Simulation summary

wurtzite AlAs [P63mc], -1% uniaxial strain along [0001] | DFT (PBEsol) (remark: without LO-TO splitting) | ω_max(Γ) 361 cm-1 [measured: unstrained AlAs (zinc blende, F-43m): highest zone-centre phonon 363 cm⁻¹ (Raman)]
orthorhombic PdCr2B2 [Immm, orthorhombic] | DFT (PBEsol) (remark: not the ground state; doubtful; without LO-TO splitting) | ω_max(Γ) 928 cm-1
Au5Al [Pmmn] | MACE-MPA-0 (machine-learned potential) (remark: without LO-TO splitting) | ω_max(Γ) 240 cm-1
cubic ZrB12 [Fm-3m, cubic], +2.4% biaxial strain in the (111) plane, other dimensions held | r2SCAN meta-GGA (remark: without LO-TO splitting) | ω_max(Γ) 1044 cm-1 [measured: unstrained ZrB12 (Fm-3m): highest zone-centre phonon 1090 cm⁻¹ (single crystal, polarised Raman scattering)]